Calculated properties

crystal, space group, functional, remark, highest Γ-point phonon frequency [1/cm], lab value
InTaO3, R-3, r²SCANh, without LO-TO splitting, 775, -
RuTiYO6, "Pmn21, orthorhombic", DFT (r2SCAN), without LO-TO splitting, 811, -
NbTaBaO6, "P-1, triclinic", r²SCANh, without LO-TO splitting, 792, -
BaCoS2O8, "C2/m, monoclinic", r²SCAN+U, without LO-TO splitting, 1220, -
dolomite-type BaTiB2O6, -, r²SCANh, without LO-TO splitting, 1250, -
Al4B6O15, "R3, rhombohedral", DFT (r2SCAN), without LO-TO splitting, 1420, -
Ti3ZnBi2Sr2O12, "Cm, monoclinic", DFT (r2SCAN), without LO-TO splitting, 787, -
NaLi5Zn3Se3S3, P31m, DFT (r2SCAN), without LO-TO splitting, 422, -
Bi3S4Br, C2/m, DFT (r2SCAN), without LO-TO splitting, 293, -
GeS, P63mc, HSEsol, without LO-TO splitting, 405, -
TiGeF6, "Cc, monoclinic", DFT (r2SCAN), without LO-TO splitting, 753, -
Ga3AlP4, Pmn21, HSEsol, without LO-TO splitting, 450, -
Nb3ScO6, "P6322, hexagonal", hybrid DFT (HSE06), without LO-TO splitting, 731, -
MnSiO3 clinopyroxene, -, r²SCAN+U, without LO-TO splitting, 1102, -
Zn2SnS4, I-4, r²SCANh, without LO-TO splitting, 365, -
monoclinic MnSb2S4, "C2/m, monoclinic", r²SCAN+rVV10, without LO-TO splitting, 332, -
ZnMg2S3, "Cmc21, orthorhombic", DFT (r2SCAN), without LO-TO splitting, 350, -
BiCaSiS4, "P4/nnc, tetragonal", DFT (r2SCAN), without LO-TO splitting, 526, -
U2PdS4, "Fdd2, orthorhombic", PBEsol+U, without LO-TO splitting, 328, -
Si2C, "P43212, tetragonal", r²SCANh, without LO-TO splitting, 815, -
Si7P9H3, P3, DFT (r2SCAN), without LO-TO splitting, 2202, -
HfGa2MgN4, "R-3m, rhombohedral", DFT (r2SCAN), without LO-TO splitting, 894, -
Ti2BaO5, "Cmcm, orthorhombic", DFT (r2SCAN), without LO-TO splitting, 728, Ti2BaO5 (C2): highest zone-centre phonon = 881.5 cm⁻¹ (confocal Raman)
NdAsSe, "Pnma, orthorhombic", r²SCAN+rVV10, without LO-TO splitting, 253, -
Nb2CaO4, "Pbcm, orthorhombic", hybrid DFT (HSE06), without LO-TO splitting, 732, -
Ta3IrO9, "P6322, hexagonal", r²SCANh, without LO-TO splitting, 1004, -
V2O5, "P4/n, tetragonal", r²SCAN+U, without LO-TO splitting, 1032, "V2O5 (layered V2O5 (PDF 41-1426), Pmmn): highest zone-centre phonon = 996 cm⁻¹ (powder, operando Raman spectroscopy)"
FeBe3O4, "P-43m, cubic", r²SCAN+U, without LO-TO splitting, 766, -
Na2CN2, "C2/m, monoclinic", DFT (r2SCAN), without LO-TO splitting, 2058, -
TiNdSbO6, "P312, trigonal", r²SCANh, without LO-TO splitting, 703, -
ilmenite-type NbLiO3, -, hybrid DFT (HSE06), without LO-TO splitting, 810, "highest zone-centre phonon = 738 cm⁻¹ (powder, Raman scattering)"
Sb3BO6, "P21, monoclinic", hybrid DFT (HSE06), without LO-TO splitting, 1484, -